DFT results

HfTiRh<sub>6</sub>In<sub>4</sub> (space group #38), (001)-plane biaxial strain: -1% / PBEsol / theoretical band gap E<sub>g</sub>: 0.00 eV
SbNO<sub>2</sub>F<sub>6</sub> (space group #65) / HSE06+D3 / theoretical band gap E<sub>g</sub>: 5.90 eV
La<sub>2</sub>MoO<sub>6</sub> (space group #121), at 12 gigapascals / WC / theoretical band gap E<sub>g</sub>: 3.45 eV; vs experimental value: La2MoO6 (I-42m) at ambient pressure: band gap 3.65 eV (powder, absorption edge from reflection spectrum)
Hg<sub>3</sub>ZnS<sub>2</sub>Se<sub>2</sub> (space group #35) / B1WC / theoretical band gap E<sub>g</sub>: 0.56 eV
Mg<sub>2</sub>HgZnSe<sub>3</sub>S (space group #8), at 1.5 gigapascals / HSE06 / theoretical band gap E<sub>g</sub>: 2.31 eV
Lu<sub>2</sub>S<sub>3</sub> (lutetium sulfide) (space group #166), (0001)-plane biaxial strain: +1% / vdW-DF-C09 / theoretical band gap E<sub>g</sub>: 2.07 eV; vs experimental value: unstrained Lu2S3 (R-3c): band gap 3.2 eV
V₂ReS₆ (space group Cm, #8), +0.75% strain applied along the [010] axis / HSEsol+SOC / theoretical band gap E<sub>g</sub>: 0.00 eV
Hf<sub>2</sub>ZrTiO<sub>8</sub> (space group #12), (001)-plane biaxial strain: +1% / evGW0@r2SCAN / theoretical band gap E<sub>g</sub>: 4.74 eV
TiSiC<sub>2</sub> (space group #160), R3m-type order, 25% pairs of dissimilar atoms / r2SCAN / theoretical band gap E<sub>g</sub>: 1.28 eV
Pb<sub>5</sub>ZnS<sub>2</sub>Te<sub>4</sub> (space group #8) / r2SCAN / theoretical band gap E<sub>g</sub>: 1.09 eV
C<sub>4</sub>H<sub>12</sub>Br<sub>4</sub>CuN<sub>2</sub> (space group #15), at 12 gigapascals / PBEsol+DMFT / theoretical band gap E<sub>g</sub>: 0.00 eV
In2Al2P3Sb (space group Cm), on the lattice of Ga2Al2P3Sb / r2SCANh / theoretical band gap E<sub>g</sub>: 1.10 eV